DFT results

Q: What does DFT-PBEsol give for Ta substituting for Nb in a sheet of NbWS4 (1 in 6)?
A: The unit cell dimension a is 3.234 angstrom, the lattice parameter b is 5.616 angstrom, the thickness d from the bottommost to the topmost atom is 3.126 angstrom, the average bond length at the dopant site (6 nearest neighbors) is 2.441 angstrom and the relative change in area per atom is -0.034 %.

Task: estimate the DFT-PBEsol result for the Y(Ca) defect (next to 2 Se and 4 Te) in ordered CaTe0.75Se0.25 (#221) (sublattice concentration 1/16).
Answer: unit cell dimension a 6.178 angstrom, average bond length at the dopant site (6 nearest neighbors) 3.023 angstrom and volume change per atom -1.010 %

Task: estimate the DFT (LDA) result for NiSnSb2 (#160).
Answer: unit cell dimension a 4.175 angstrom, c 21.42 angstrom, mass density 6.484 g/cm3, average distance from each atom to its closest neighbor 2.520 angstrom and shortest interatomic contact 2.409 angstrom

Task: estimate the DFT-PBE result for MgGa2P2 (P63/mmc).
Answer: unit cell dimension a 3.767 angstrom and c 16.02 angstrom

Task: estimate the DFT-PBE result for the C(N) defect (next to 6 Ta) in Ta2W3N5 (#187) (6.67% C doping).
Answer: unit cell dimension a 2.912 angstrom, c 14.48 angstrom, average bond length at the dopant site (6 nearest neighbors) 2.221 angstrom and volume change per atom 0.289 %

Task: estimate the DFT-PBEsol result for LiGaO2 (#123).
Answer: unit cell dimension a 2.958 angstrom, c 3.818 angstrom, mass density 5.400 g/cm3, average distance from each atom to its closest neighbor 1.909 angstrom and mean bond length at the Ga site for 6-fold coordination 2.031 angstrom
As measured, LiGaO2 (orthorhombic, class 2mm, Pna21) has a density of 4.19 g/cm³.

Q: What does DFT-PBEsol give for ordered In0.5Ga1.5BP3 (#156)?
A: The unit cell dimension a is 3.654 angstrom and the c is 18.55 angstrom.

Task: estimate the r²SCAN+D3(BJ) result for ordered Zr0.5Ti0.5SSe (#6).
Answer: unit cell dimension a 5.930 angstrom, lattice parameter b 3.606 angstrom and c 6.249 angstrom

Task: estimate the DFT-PBE result for CrN (#139).
Answer: unit cell dimension a 2.931 angstrom and c 4.117 angstrom

Q: What does DFT-PBEsol give for RuNi3 (#59)?
A: The unit cell dimension a is 4.103 angstrom, the lattice parameter b is 5.013 angstrom, the c is 4.323 angstrom, the mass density is 10.35 g/cm3, the average distance from each atom to its closest neighbor is 2.487 angstrom and the shortest interatomic contact is 2.484 angstrom.

Task: estimate the DFT-PBEsol result for the Mn(Fe) defect (next to 8 Fe) in Fe9Co7 (#221) (11.1% Mn doping).
Answer: unit cell dimension a 5.625 angstrom, average bond length at the dopant site (8 nearest neighbors) 2.437 angstrom and volume change per atom -0.049 %

Q: What does DFT-PBE give for ordered Hf0.25Zr0.75O2 (#25)?
A: The unit cell dimension a is 3.616 angstrom, the lattice parameter b is 7.229 angstrom and the c is 5.271 angstrom.

Q: What does DFT-PBEsol give for SrCuO2 (Cmcm)?
A: The unit cell dimension a is 3.576 angstrom, the lattice parameter b is 16.03 angstrom and the c is 3.913 angstrom.
In the lab, it shows a = 3.574, b = 16.332, c = 3.911 Å (orthorhombic, zigzag Cu-O chains, powder X-ray diffraction, on the paper's own axes).

Q: What does DFT-PBEsol give for the Co(Fe) defect (6-fold site) in TiBiFe2O6 (#146) (sublattice concentration 1/8) (remark: not the ground state)?
A: The unit cell dimension a is 5.278 angstrom, the c is 14.22 angstrom, the average bond length at the dopant site (6 nearest neighbors) is 2.118 angstrom and the volume change per atom is -0.281 %.

Q: What does PBE+D3(BJ) give for In3Ga9Te2SeS9 (P31m)?
A: The unit cell dimension a is 6.509 angstrom and the c is 16.01 angstrom.

Task: estimate the DFT-PBE result for the Zn(Ga) defect in tetragonal AgGaS2 (sublattice concentration 1/8).
Answer: unit cell dimension a 5.776 angstrom, c 10.68 angstrom, average bond length at the dopant site (4 nearest neighbors) 2.344 angstrom and volume change per atom -0.360 %